| compound | space group | case | theory | result | experiment |
|---|---|---|---|---|---|
| BiNbO4 | C2/c | - | r²SCAN | electronic contribution to the dielectric constant from r2SCAN 6.21 | - |
| Pb2LaCu3O7 | Pmmm, No. 47 | double counting: following, kelvin: 600 | r²SCAN+DMFT at 600 K | magnetic-ion contribution to the states at the poorer edge of the DMFT gap (0 if there is no gap or a wide band sets it) 0.00 % | - |
| Gd2O3 | R-3c | temperature: 300 | Boltzmann equation in PET-OMat, on a structure that the potential relaxed and DFT didn't | wave-like tunneling fraction of κL at 300 K from the Boltzmann transport equation with a machine learning potential 3.93 %; four-phonon scattering fraction for heat-carrying phonons at 300 K (BTE, MLIP) 3.9 %; κ-weighted median phonon MFP (MLIP, BTE, 300 K) 69.8 nm; lattice thermal conductivity along the a axis at 300 K from the Boltzmann transport equation with a machine learning interatomic potential 8.66 W/mK; κ_lat along the b axis at 300 K from the phonon Boltzmann equation with a machine-learned potential 8.66 W/mK; κL along c at 300 K (MLIP-BTE) 7.86 W/mK | Gd2O3 (Ia-3): thermal conductivity 0.1 W/(cm K), or 10 W/(m K) |
| LiAl5S8 | F-43m, No. 216 | - | r²SCAN | theoretical energy gap 2.6 eV | - |
| Ni5Ag7Zn2Al2Ge2 | P4/mmm, No. 123 | - | r²SCAN | shear elastic modulus 38 GPa; elastic modulus 104 GPa | - |
| VFeSi4 | P6_222, No. 180 | - | r²SCAN | shear elastic modulus 111 GPa; elastic modulus 275 GPa | - |
| AgInSn | F-43m, No. 216 | - | r²SCAN | calculated density 7.67 g/cc; cohesive energy 2.83 eV per atom; DOS(EF) 0.384 per eV per atom | - |
| Re6IrB3 (21-30) surface | P6_3mc, No. 186 | - | r²SCAN | vacuum work function 4.9 eV | - |
| Fe4O5 | Cmcm | - | harmonic phonons (r²SCAN+U, with PBEsol+U's Born charges) | minimum Γ-point optical phonon frequency using r2SCAN with a Hubbard U correction (imaginary modes negative) 56 cm-1; ω_max(Γ) (r2SCAN+U, no LO-TO splitting) 621 cm-1; lowest phonon frequency at cell-doubling wave vectors (r2SCAN+U, negative if imaginary) 36 cm-1; r2SCAN+U most negative phonon frequency (0 if no imaginary modes) 0 cm-1; phonon ω_max (r2SCAN+U) 625 cm-1; r²SCAN+U mean phonon frequency ⟨ω⟩ 321 cm-1 | - |
| Zn3Al2Si7Se4 | P-4m2, No. 115 | temperature: 300, grain: 20 | Boltzmann equation in PET-MAD, on a structure that the potential relaxed and DFT didn't | average lattice thermal conductivity at 300 K for a grain size of 20 nm (BTE, machine-learning potential) 3.98 W/mK | - |
| CdZnBr4 | I4_1cd, No. 110 | temperature: 300 | Boltzmann equation in r²SCAN | Tr(κL)/3 at 300 K from DFT (r2SCAN) and the Boltzmann transport equation 0.21 W/mK; 300 K lattice thermal conductivity (LTC) in the lowest-κ direction from r2SCAN Boltzmann transport calculations 0.19 W/mK; max-to-min anisotropy ratio of the phonon thermal conductivity at 300 K from r²SCAN BTE calculations 1.41; mean relative phonon linewidth at 300 K (r2SCAN) 6.1 %; off-diagonal share of κ_lat at 300 K with the r2SCAN meta-GGA 57 % | - |
| AlTi2O4 | Fd-3m, No. 227 | - | r²SCAN, from the optical spectrum | plasma frequency of the Drude term 1.69 eV | - |
| ReCuAl2 | P4/mmm | - | r²SCAN | average volume per atom 13 Å^3/atom | - |
| Ca2OBr2 | Pnma, No. 62 | - | r²SCAN | shear elastic modulus 12 GPa; elastic modulus 32 GPa | - |
| Nb3V3O8 | P2/m | (101) surface | r²SCAN+U | surface formation energy 1.9 J/m2 | - |
| CsLiSi2Te3 | R3c, No. 161 | - | HSE | theoretical minimum vertical gap between the valence and conduction bands 2.15 eV; theoretical E_gap with SO coupling 1.99 eV | - |
| Li2InAl (201) surface | Pmma, No. 51 | - | r²SCAN | surface formation energy 0.7 J/m2 | - |
| BiHg2TaO3F3 | Pc, No. 7 | - | r²SCAN+rVV10 | average volume per atom 15 Å^3/atom | - |
| BaSr3Zn4Sn19 | R3m, No. 160 | - | r²SCAN+rVV10 | theoretical energy gap 0.1 eV | - |
| Ba2AgAs | Fm-3m, No. 225 | - | HSE | theoretical energy gap 0.5 eV | - |
| molybdenum diselenide (MoSe2) | P6_3/mmc, No. 194 | - | HSE06+D3 | ΔHf -0.8 eV per atom | formation enthalpy -234.2 kJ/mol, or -0.8091 eV/atom (powder, 298.15 K, fluorine-combustion calorimetry) |
| Cs4NiPdSbP3 | P21/m | - | r²SCAN | electronic contribution to the dielectric constant from r2SCAN 7.13 | - |
| GaPa3N6 | Cmc2_1, No. 36 | - | r²SCANh | theoretical minimum vertical gap between the valence and conduction bands 2.89 eV; theoretical E_gap with SO coupling 2.60 eV; calculated density 10.14 g/cc; energy relative to the most stable decomposition products 43 meV/atom | - |
| bismuth tantalate (BiTaO4) | C2/c, No. 15 | - | HSE | ΔHf -2.3 eV per atom | - |